First-principles data

Experiment gives NaCl (Fm-3m) a highest zone-centre phonon of 164 cm⁻¹ (film, far-infrared transmission). Calculations on B1 NaCl (-1% uniaxial strain along [001]) with PET-MAD-S 1.6 (machine-learned potential) (remark: without LO-TO splitting) yield a highest-frequency Γ mode without LO–TO splitting of 189 cm^-1. With PBE+D3, we obtain for K2LuAgI6 (space group Fm-3m) a calculated bandgap energy of 2.17 eV. With BLYP, we obtain for double perovskite Ba2ScNbO6 (space group Fm-3m) a mean atomic volume of 14.7 A^3/atom. With PBE+D3(BJ), we obtain for TaWSe<sub>4</sub> (space group P-6m2, No. 187) a mean atomic volume of 20.6 A^3/atom. With DFT (PBE), we obtain for In<sub>3</sub>PAs<sub>2</sub> (space group Imm2, No. 44) (remark: without LO-TO splitting) a highest-frequency Γ mode without LO–TO splitting of 293 cm^-1. As measured, unstrained Nb2Se3 (P21/m) has a volume of 20.02 Å³/atom (diffraction). With DFT (PBE), we obtain for Nb2Se3 (space group P21/m) (+2.4% uniaxial strain along [100]) a mean atomic volume of 20.9 A^3/atom. With DFT (PBE), we obtain for PdNiGe<sub>2</sub> (space group Pmc2<sub>1</sub>, No. 26) a density of states within about 0.2 eV of the Fermi energy of 0.289 states/eV per atom. With r2SCAN meta-GGA, we obtain for SrCaHf2O6 (space group Fm-3m) (remark: doubtful: it includes the strain energy of another functional's geometry) a ΔE<sub>f</sub> of -3.65 eV atom⁻¹. With DFT-LDA, we obtain for GeSb<sub>2</sub>S<sub>4</sub> (space group I-4m2, No. 119) (remark: doubtful: it includes the strain energy of another functional's geometry) a total-energy difference E − E_R3m of 58.54 meV atom⁻¹. As measured, AlP (F-43m) has a bulk modulus of 95 GPa. Calculations on 2H-AlP with GFN1-xTB (tight binding) yield a bulk modulus K of 68 GPa. Calculations on ScAl<sub>3</sub>B<sub>2</sub>N<sub>6</sub> (space group Cm, No. 8) with DFT (PBEsol) yield a mean atomic volume of 10.1 A^3/atom. As measured, unstrained Ag3VO4 (C2/c) has a volume of 14.55 Å³/atom (153 K, diffraction). With DFT (PBEsol), we obtain for monoclinic Ag<sub>3</sub>VO<sub>4</sub> (-1.5% biaxial strain in the (001) plane) a mean atomic volume of 13.8 A^3/atom. Calculations on ZrSSe (space group P-6m2, No. 187) with DFT (PBE) (remark: doubtful) yield a density of states within about 0.2 eV of the Fermi energy of 0.234 states/eV per atom. In the lab, unstrained BN (hexagonal, AA' stacking, P63/mmc) shows a highest zone-centre phonon of 1366 cm⁻¹ (Raman spectroscopy). With DFT-LDA, we obtain for BN (space group P-6m2) (+2% biaxial strain in the (0001) plane) (remark: without LO-TO splitting) a highest-frequency Γ mode without LO–TO splitting of 1289 cm^-1. With DFT (PBEsol), we obtain for TaWCr2P4 (space group Amm2) (at 3 GPa) a mean atomic volume of 13.3 A^3/atom. Calculations on Li2ZrMoO4 (space group P-6m2) (+3% biaxial strain in the (0001) plane) with MACE-MPA-0 (machine-learned potential) yield a strain energy of 20.62 meV atom⁻¹ and an average of the two in-plane principal stresses (tension taken as positive) of 10.21 GPa. Calculations on Sr<sub>2</sub>ZrSnO<sub>6</sub> (space group P4/m, No. 83) (+2% biaxial strain in the (001) plane) with MACE-MPA-0+D3(BJ) (machine-learned potential) yield a strain energy of 9.102 meV atom⁻¹ and an average of the two in-plane principal stresses (tension taken as positive) of 5.118 GPa. With DFT (PBEsol), we obtain for LaLuTaNbO<sub>8</sub> (space group P2, No. 3) (-1% biaxial strain in the (010) plane) an electron effective mass of 2.21 m0. With HSE06 hybrid DFT, we obtain for a sheet of CuClBr a calculated bandgap energy of 0.00 eV. Calculations on Ta3TiVC5 (space group I4mm) (+1.5% uniaxial strain along [001]) with DFT (PBE) yield a density of states within about 0.2 eV of the Fermi energy of 0.418 states/eV per atom, a strain energy of 4.337 meV atom⁻¹ and a uniaxial stress (+ tensile, − compressive) of 8.496 GPa. With DFT (PBE), we obtain for Na2TaAsO6 (space group R-3) a hole eff. mass (directional harmonic avg.) of 2.239 m0. With WC, we obtain for WMo<sub>3</sub>Se<sub>2</sub>Te<sub>6</sub> (space group P3m1, No. 156) a calculated direct gap E<sub>g</sub>,dir of 0.738 eV. Calculations on PdNi2 (space group P63/mmc) (at 7.5 GPa) with DFT (PBEsol) yield a magnetic moment of 0.47 Bohr magnetons per atom. Calculations on SnPSe<sub>3</sub> (space group P2<sub>1</sub>/c, No. 14) (-3% uniaxial strain along [100]) with DFT (PBE) yield a longest P–X distance (X = first-shell neighbor) of 2.256 Å and an average Poisson strain of 0.941 %. Calculations on PdMoSe<sub>4</sub> (space group P2/m, No. 10) with r2SCAN meta-GGA yield a density of states within about 0.2 eV of the Fermi energy of 0.610 states/eV per atom. With HSE06@PBE, we obtain for Zn<sub>2</sub>SnGeO<sub>6</sub> (space group R3, No. 146) a calculated direct gap E<sub>g</sub>,dir of 3.278 eV. Calculations on KBiO2 (space group R-3m) with DFT-LDA yield a calculated bandgap energy of 0.87 eV. Calculations on Sr<sub>2</sub>ZrRuO<sub>6</sub> (space group I4/m, No. 87) (+2.4% uniaxial strain along [001]) with r2SCAN meta-GGA yield a density of states within about 0.2 eV of the Fermi energy of 0.269 states/eV per atom, a degree of spin polarisation around E<sub>F</sub> of -100 % and a maximum atom-resolved spin moment of 1.460 μB. Calculations on a two-dimensional (2D) nanosheet of Bi<sub>2</sub>Te<sub>3</sub> with vdW-DF yield a lowest zone-center optical phonon frequency (negative if imaginary) of 33.84 cm^-1. With HSE06@PBE, we obtain for α-K<sub>2</sub>CO<sub>3</sub> (space group P6<sub>3</sub>/mmc, No. 194) (-1.5% uniaxial strain along [0001]) a calculated bandgap energy of 5.14 eV. With PET-OMAD-S (machine-learned potential), we obtain for MgZnW<sub>2</sub>O<sub>8</sub> (space group P2, No. 3) (-0.5% uniaxial strain along [001]) a strain energy of 0.163 meV atom⁻¹ and a uniaxial stress (+ tensile, − compressive) of -0.980 GPa. Calculations on SiGe (space group I-4m2) with DFT (PBEsol) yield a cell length a of 3.926 Å, a unit-cell edge length c of 16.59 Å, a ρ<sub>calc</sub> of 3.925 g/cm^3, a mean NN distance of 2.391 Å and a shortest distance between silicon and a neighbouring atom of 2.371 Å.